Within a photodiode's simulation (drift-diffusion, with HSE06's gap and AMSET on r²SCAN's bands), CdInSbTe (R3m) is found to have a photodiode bandwidth of 38.08 GHz, a bandwidth-efficiency product of 38.08 GHz, a saturation current density of 7172.9 A/cm² and a quantum efficiency at 470 nm of 100 %.
CrFeSi$_{2}$ (P2$_{1}$) was studied in r2SCAN meta-GGA, where its density equals 5.87 g/cm³, its energy above competing phases equals 47 meV/atom, its cohesive energy equals 4.58 eV/atom and its states at Fermi level equals 0.23 per eV per atom.
MgZr8 (I4/mmm) was studied in r2SCAN meta-GGA, where its net magnetic moment equals 0.00 μB/atom.
Pt$_{5}$Te$_{4}$ (P2$_{1}$/c) was studied in r2SCAN meta-GGA, where its formation energy equals -0.34 eV/atom.
zinc diarsenide (ZnAs$_{2}$) (P2$_{1}$/c) was studied in HSE06 hybrid DFT, where its calculated band gap equals 0.95 eV. Measurements on it find a band gap of 1.05 eV (monoclinic, exciton optical spectroscopy).
Within AMSET without the carriers' screening of phonons (r²SCAN's bands fitted to HSE06's, with spin-orbit coupling), Bi$_{2}$GeTe$_{4}$ (R-3m) is found to have a mobility of electrons at 900 K by AMSET of 50 cm²/(V s), a peak power factor with electrons at 900 K by AMSET of 20.5 μW/(cm K²), a Seebeck coefficient with 10¹⁹ electrons per cm³ at 900 K by AMSET of -41 μV/K, a peak figure of merit with electrons at 900 K for an assumed lattice of 0.47, a mobility of electrons at 900 K by AMSET along the second-best axis of 71 cm²/(V s) and a rate at which polar phonons scatter electrons in the pure crystal at 900 K of 117.3 per ps.
Within r2SCAN meta-GGA, GaMo$_{4}$Te$_{4}$Se$_{4}$ (F-43m) (remark: the magnetic order is undecided) is found to have a net magnetic moment of 0.08 μB/atom.
Within HSE06+D3, Ga2Se3 (R-3m) is found to have a net magnetic moment of 0.00 μB/atom.
layered perovskite Ca$_{3}$Ti$_{2}$O$_{7}$ was studied in Meep, on r²SCAN with the gap of HSE06, where its wire-grid extinction ratio at 193 nm equals 26.5 dB and its wire-grid transmittance at 193 nm equals 29 %.
Within the Boltzmann equation for a metal (r²SCAN, scaled by Ziman's formula, with PBEsol's spin-orbit correction), NbIrSi (Pnma) is found to have a phonon-limited resistivity at 77 K by Ziman's formula in r2SCAN, with any correction for spin-orbit coupling of 8.54 μΩ cm.
Within r²SCAN+rVV10, Er$_{2}$GaS (Cmcm) is found to have a bulk modulus of 93 GPa.
Y2AsSe (R-3m) (spin-orbit: if heavy) was studied in r2SCAN meta-GGA, where its phonon-limited resistivity at 300 K along the best direction in r2SCAN, with any correction for spin-orbit coupling equals 17.46 μΩ cm, its ratio of the highest to the lowest resistivity by direction in r2SCAN, with any correction for spin-orbit coupling equals 1.15, its phonon-limited resistivity at 77 K by Ziman's formula in r2SCAN, with any correction for spin-orbit coupling equals 2.82 μΩ cm, its rise of the phonon-limited resistivity with temperature at 300 K in r2SCAN, with any correction for spin-orbit coupling equals 0.360 % per K, its Drude lifetime of the electrons at 300 K in r2SCAN, with any correction for spin-orbit coupling equals 11.5 fs and its plasma energy in r2SCAN, with any correction for spin-orbit coupling equals 4.83 eV.
Within r²SCAN+U, dimagnesium titanate (Mg$_{2}$TiO$_{4}$) (P4$_{1}$22) is found to have a net magnetic moment of 0.00 μB/atom.
Within phonons alone in r²SCAN, at 300 K, ScAgAl$_{2}$ (P4/mmm) is found to have a mean free path of electrons at 300 K in r2SCAN of 12.3 nm.
Within r²SCAN+rVV10, Hf4C3Sb (P63/mmc) is found to have a bulk modulus of 193 GPa.
Within Boltzmann equation in r²SCAN, cadmium monoxide (CdO) (P6$_{3}$/mmc) is found to have a share of the lattice thermal conductivity that is tunnelling between modes at 300 K by the Boltzmann equation in r2SCAN of 0.77 %, a ratio of the best direction's lattice thermal conductivity to the worst's at 300 K by the Boltzmann equation in r2SCAN of 1.71, a lattice thermal conductivity in its worst direction at 300 K by the Boltzmann equation in r2SCAN of 12.31 W/(m K), a mean width of the phonons, as a share of their frequency, at 300 K by the Boltzmann equation in r2SCAN of 3.21 % and a mean lattice thermal conductivity in r2SCAN at 300 K of 15.23 W/(m K).
La$_{3}$ScS$_{6}$ (R-3) was studied in r²SCAN+rVV10, where its net magnetic moment equals 0.00 μB/atom.
SrCaPb (Pnma) was studied in optB86b-vdW, where its volume equals 34.9 Å³/atom. Experimentally, it has a volume of 35.84 Å³/atom (diffraction).
wurtzite magnesium telluride (temperature: 300) was studied in Boltzmann equation in PET-MAD, on a structure that the potential relaxed and DFT didn't, where its share of the lattice thermal conductivity that is tunnelling between modes at 300 K by the Boltzmann equation in a learned potential equals 0.29 %, its share of the heat-carrying phonons' scattering that is by four-phonon collisions at 300 K by the Boltzmann equation in a learned potential equals 21.1 %, its free path beyond which half of the heat is carried at 300 K by the Boltzmann equation in a learned potential equals 157.7 nm, its lattice thermal conductivity along a at 300 K by the Boltzmann equation in a learned potential equals 12.88 W/(m K), its lattice thermal conductivity along b at 300 K by the Boltzmann equation in a learned potential equals 12.88 W/(m K) and its lattice thermal conductivity along c at 300 K by the Boltzmann equation in a learned potential equals 16.61 W/(m K).
CuCd$_{2}$AlTe$_{4}$ (I-42m) was studied in HSE06+D3, where its volume equals 29.7 Å³/atom.
ZnGaPS (R3m) was studied in derived from AMSET without the carriers' screening of phonons (r²SCAN's bands fitted to HSE06's, with spin-orbit coupling), and from the phonons' Boltzmann equation (r²SCAN+rVV10), where its peak figure of merit with holes at 600 K for the lattice scaled from 300 K equals 0.061.
Within r²SCAN+U, SrCaMnO$_{4}$ (I4mm) is found to have a density of 4.81 g/cm³ and an energy above competing phases of 18 meV/atom.
Within r2SCAN meta-GGA, a (301) slab of NaTmGeO$_{4}$ (Pnma) is found to have a surface energy of 1.24 J/m2.
Within r²SCAN+rVV10, Zr2(PO4)2(SeO4) (Pc) is found to have a bulk modulus of 42 GPa.
A (111) slab of Li$_{2}$CuIn (F-43m) was studied in r2SCAN meta-GGA, where its surface energy equals 0.75 J/m2.
Within G₀W₀@r²SCAN (with r²SCAN's spin-orbit coupling added), AgZn$_{2}$InTe$_{4}$ (I-4) is found to have a calculated least direct gap by G0W0 with spin-orbit coupling of 1.22 eV and a calculated excess of the least direct gap over the band gap by G0W0 with spin-orbit coupling of 0.00 eV.
SrReN3 (C2/c) was studied in r²SCAN+rVV10, where its formation energy equals -0.71 eV/atom.
LiSnI$_{3}$ (Cmc2$_{1}$) was studied in HSE06+D3, where its calculated least direct gap equals 2.85 eV, its density equals 4.62 g/cm³ and its energy above competing phases equals 45 meV/atom.
Within r2SCAN meta-GGA, PtSnO$_{4}$ (P2/m) is found to have a formation energy of -1.22 eV/atom.
Within r2SCAN meta-GGA, Ti$_{6}$Ge$_{5}$ (Ibam) is found to have a volume of 15.9 Å³/atom. Experimentally, it has a volume of 16.00 Å³/atom (diffraction).
Within Boltzmann equation in r²SCAN, Pr$_{3}$TiSb$_{5}$ (P6$_{3}$/mcm) is found to have a share of the lattice thermal conductivity that is tunnelling between modes at 300 K by the Boltzmann equation in r2SCAN of 10.00 % and a mean width of the phonons, as a share of their frequency, at 300 K by the Boltzmann equation in r2SCAN of 1.40 %.
Within r²SCAN+U, Na$_{2}$CoGeO$_{4}$ (Pc) is found to have a calculated least direct gap of 2.57 eV.